DFT results

* Ca2NH (P-3m1): PW91 volume per atom 16.4 Å^3/atom [experiment: Ca2NH (Fd-3m): volume = 16.28 Å³/atom (293 K, diffraction)]
* As2 Mg1 Sn1 (No. 122), lattice fixed to that of MgGeAs2: DFT (PBEsol) second-order elastic constant C33 79.73 GPa, second-order elastic constant C44 28.12 GPa, Poisson's ratio (Hill) 0.403, polycrystalline longitudinal sound velocity 4.520 km/s, transverse sound velocity vt of the polycrystalline aggregate 1.820 km/s, θD from elastic constants 210.8 K
* ScAl2Sb3 (P-6m2): DFT (PBE) electronic density of states near the Fermi level (within about 0.2 eV) 0.467 states/eV per atom
* chalcopyrite zinc germanium arsenide (No. 122): PBE+rVV10L formation energy -0.13 eV per atom [experiment: formation enthalpy = -73.2 kJ/mol]
* Fe1 Mn1 Ni5 Pd1 (No. 123), (100) in-plane biaxial strain of +1.6%, no out-of-plane cell relaxation: DFT (PBEsol) mean nearest-neighbour distance 2.485 Å, shortest Mn–neighbor distance in the first coordination shell 2.552 Å, distance from Mn to its farthest first-shell neighbor 2.635 Å
* stannite-type CZTS, +2.4% (100) biaxial strain: LDA+U strain energy per atom 5.538 meV/atom, mean in-plane normal stress in the tension-positive convention 1.986 GPa
* Co1 Cu2 Ni1 (No. 47): DFT-LDA magnetic moment 0.49 Bohr magnetons per atom
* rutile SnO2 (P42/mnm), -1.2% biaxial strain in the (110) plane: rigid-ion Morse (force field) volume per atom 11.7 Å^3/atom [experiment: unstrained SnO2 (P42/mnm): volume = 11.91 Å³/atom (diffraction)]
* Al1 In1 (No. 166): DFT (PBE) bulk modulus B 47 GPa
* vanadium disulfide (VS2) (No. 164), +2.4% (0001) biaxial strain: PBE+D3(BJ) (remark: without LO-TO splitting) highest Γ-point phonon frequency 423 1/cm [experiment: unstrained VS2 (P-3m1): highest zone-centre phonon = 390 cm⁻¹ (powder, 5 K, far-infrared absorption in a CsI pellet)]
* cubic barium zirconate (No. 221), -2% (111) biaxial strain: DFT (PBE) lowest zone-centre optic mode frequency (negative when imaginary) 78.44 1/cm, ⟨ε∞⟩ 4.874, directionally averaged long-wavelength refractive index 2.208, ne − no 0.024 [experiment: unstrained BaZrO3 (Pm-3m): electronic permittivity = 4]
* S4 Sn1 Ti1 (No. 156), -2.25% strain along [11-20], no Poisson relaxation: vdW-DF-C09 theoretical Eg^dir 0.414 eV
* Ga1 In1 Se2, 2D slab: HSE06@PBE CBM depth below vacuum 3.75 eV
* magnesium cobaltite (MgCo2O4) (No. 59): r2SCAN meta-GGA θD from elastic constants 520.0 K
* Hf1 Se6 Zr2 (No. 12), +0.8% strain applied along the [100] axis: PBE+D3(BJ) volume per atom 24.5 Å^3/atom
* Cd1 Pb1 Se2 (No. 187): DFT-LDA (remark: without LO-TO splitting) highest Γ-point phonon frequency 224 1/cm
* Ba3Mn2O8 (R-3m): DFT (PBEsol) theoretical Eg 0.97 eV
* Co2SnSi (Imm2), -3% biaxial strain in the (100) plane, other dimensions held: r2SCAN meta-GGA theoretical Eg 0.00 eV
* Mg3 Mn1 O6 Zn2 (No. 156), 0% unlike-species pairs, P3m1 ordering: HSE06 hybrid DFT magnetic moment 0.42 Bohr magnetons per atom
* PZO (PbZrO3) (No. 99), -1.5% (001) biaxial strain: DFT (PBE) strain energy per atom 3.709 meV/atom, mean in-plane normal stress in the tension-positive convention -2.422 GPa
* Hg2 Mg1 S5 Zn2 (No. 44): revTPSS orientationally averaged effective hole mass (harmonic average) 0.332 mₑ
* Co1 Pd3 (No. 123): DFT (PBEsol) magnetic moment 0.72 Bohr magnetons per atom [experiment: Co1 Pd3 (phase not stated): saturation moment per atom = 0.84 μB]
* Pb2HfVO6 (P4mm): PBE+U cell length a 5.676 Å, cell parameter along the c axis 4.318 Å
* Co1 Ni3 (No. 166), +3% (0001) biaxial strain: DFT (PBEsol) magnetic moment 0.89 Bohr magnetons per atom [experiment: unstrained Co0.25Ni0.75 (alloy, Fm-3m): saturation moment per atom = 0.89 μB]
* 1T-titanium diselenide: PBE+D3(BJ) electronic density of states near the Fermi level (within about 0.2 eV) 0.315 states/eV per atom, ⟨vF⟩ 4.197 10⁵ m/s, arithmetic mean of the Voigt and Reuss shear moduli 31.18 GPa, E_Hill 75.79 GPa, second-order elastic constant C11 117.6 GPa, second-order elastic constant C12 25.62 GPa [experiment: C11 = 120 GPa (trigonal, single crystal, inelastic neutron scattering), C12 = 42 GPa]
* Cd3HgTe4 (P-43m): PET-OMAD-S (machine-learned potential) bulk modulus B 40 GPa
* tungsten trifluoride (WF3) (No. 167): DFT (PBE) (remark: doubtful: it relaxed to a cell whose proportions differ from the given one's by over 8%) volume per atom 14.4 Å^3/atom
* Al1 Ga1 In2 N4 (No. 8), +2% (001) biaxial strain: rSCAN theoretical Eg 1.06 eV
* GaB7N4P4 (Pmm2): GFN1-xTB (tight binding) (remark: without LO-TO splitting) highest Γ-point phonon frequency 1204 1/cm
* Cu4Cl3Br (P4/mmm): DFT (PBEsol) volume per atom 15.9 Å^3/atom
* Ge1 Pd2 Si1 (No. 31), +1% strain applied along the [010] axis: DFT (PBE) distance from Si to its farthest first-shell neighbor 2.912 Å, average lateral strain -0.369 %
* Ga1 Li3 Pb1 Te4 (No. 215): BLYP formation energy -0.63 eV per atom